DFT results

Q: What does PET-OMat-S (machine-learned potential) give for ordered In0.5Al0.5P in I-42d, no. 122 (biaxially strained by -1.5% in the (001) plane)?
A: The strain energy per atom is 3.523 meV/atom and the direction-averaged in-plane stress σ_ip (positive for tension) is -1.637 GPa.

Q: What does r2SCAN meta-GGA give for NbRu3 in Pmm2, no. 25?
A: The density is 11.32 g/cm³, the avg. NN distance r_NN is 2.683 Å, the lattice parameter along the a axis is 2.834 Å, the cell parameter along the b axis is 4.368 Å, the lattice parameter c is 4.695 Å and the mean distance d_avg of the 12 nearest atoms from the Nb site is 2.745 Å.

Q: What does LAK give for KLiCdO2 in P3m1 (remark: doubtful: it includes the strain energy of another functional's geometry)?
A: The formation enthalpy is -1.6 eV atom⁻¹.

Task: estimate the vdW-DF result for F5HfIn in Imm2, no. 44.
Answer: formation enthalpy -3.4 eV atom⁻¹

Q: What does HSE06 hybrid DFT give for InLuN4Sc2 in Pmmm, no. 47?
A: The computed energy band gap is 1.7 eV.

Q: What does DD-r²SCANH+SOC give for AlGeTe3 in P-31m, no. 162?
A: The computed min. direct gap is 1.651 eV.

Task: estimate the mBEEF result for AlCuNi2 in I4/mmm, no. 139 (biaxially strained by -0.5% in the (001) plane).
Answer: density of electronic states g(E) within roughly 0.2 eV on either side of the Fermi level 0.318 states/eV per atom, average electron speed at the Fermi level 6.906 10⁵ m/s, strain energy per atom 0.343 meV/atom and direction-averaged in-plane stress σ_ip (positive for tension) -0.945 GPa

Task: estimate the DFT (PBEsol) result for Mo5Ta in P2/m, no. 10 (under uniaxial strain of +1% in the [100] direction) (remark: doubtful: it relaxed to a cell whose proportions differ from the given one's by over 8%).
Answer: volume per atom 16 Å3/atom

Task: estimate the HSE06 hybrid DFT result for TaIrGe in F-43m (+2.4% biaxial strain in the (110) plane, other dimensions held).
Answer: computed energy band gap 1.6 eV
Measurements on unstrained TaIrGe (cubic half-Heusler (LiAlSi-type), F-43m) find a band gap of 1.64 eV (ceramic, 300 K, UV-vis diffuse reflectance).

Q: What does MACE-MPA-0 (machine-learned potential) give for PbTe in P63/mmc (-2.4% biaxial strain in the (11-20) plane)?
A: The strain energy per atom is 7.701 meV/atom and the direction-averaged in-plane stress σ_ip (positive for tension) is -1.403 GPa.

Task: estimate the DFT (PBEsol) result for Hg3Pt2Sr in P6/mmm, no. 191 (+3.38% [0001]/[11-20] shear strain).
Answer: computed energy band gap 0.0 eV

Task: estimate the SevenNet-0 (machine-learned potential) result for NiPtSr in Imma, no. 74.
Answer: B_0 98 GPa

Q: What does DFT-LDA give for SnGeS4 in I-4 (+4.5% biaxial strain in the (100) plane, other dimensions held) (remark: without LO-TO splitting)?
A: The highest optical phonon frequency at Γ is 373 cm^-1.

Q: What does r2SCAN meta-GGA give for V2Pd in P4/nmm?
A: The room-temperature resistivity is 25 micro-ohm cm.

Task: estimate the DFT (PBEsol) result for Hg2MgSnTe4 in I-4, no. 82 (remark: doubtful: the cell is unstable against strain in DFT).
Answer: elastic constant C11 41.35 GPa, elastic constant C12 32.64 GPa, elastic constant C13 32.71 GPa, elastic constant C33 41.42 GPa and elastic constant C44 -12.64 GPa

Q: What does PET-OMat-S (machine-learned potential) give for In3GaAsBi3 in R3m?
A: The elastic constant C44 is 12.50 GPa, the isotropic Poisson ratio (VRH) is 0.310, the polycrystalline longitudinal elastic wave velocity v_l is 2.863 km s⁻¹, the polycrystalline transverse sound velocity is 1.503 km s⁻¹ and the Debye temperature from elastic wave velocities is 151.6 K.

Task: estimate the MACE-MPA-0 (machine-learned potential) result for Al3CuTi2 in R-3m, no. 166 (biaxially strained by +0.75% in the (11-20) plane).
Answer: lowest optical-branch frequency at the BZ center (negative for an imaginary mode) 88.19 cm^-1

Q: What does HSE06 hybrid DFT give for Cu2SrTe2 in I4/mmm, no. 139 (under uniaxial strain of +1.2% in the [100] direction)?
A: The lowest optical-branch frequency at the BZ center (negative for an imaginary mode) is 42.47 cm^-1.

Task: estimate the v2-sregTM result for Fe2Rh in Fd-3m, no. 227.
Answer: computed energy band gap 0.0 eV

Task: estimate the HSE06 hybrid DFT result for MoCu3 in Fm-3m.
Answer: computed energy band gap 0.0 eV

Task: estimate the HSE06 hybrid DFT result for Sc2Zn3Zr in P4/mmm, no. 123.
Answer: computed energy band gap 0.0 eV

Q: What does SevenNet-0 (machine-learned potential) give for Al2GeMgN4 in Pm, no. 6?
A: The lowest optical-branch frequency at the BZ center (negative for an imaginary mode) is 164.8 cm^-1.

Task: estimate the PET-OMAD-S (machine-learned potential) result for PtBiTe in Pmn21 (+0.8% uniaxial strain along [001]).
Answer: volume per atom 26 Å3/atom

Task: estimate the PBEsol+DMFT result for FeRuTaZn in Imm2, no. 44.
Answer: maximum long-time d-shell magnetic moment in the paramagnetic phase 0.634 μB, largest instantaneous d-shell moment m_inst 1.808 μB and quasiparticle mass enhancement 1/Z 1.506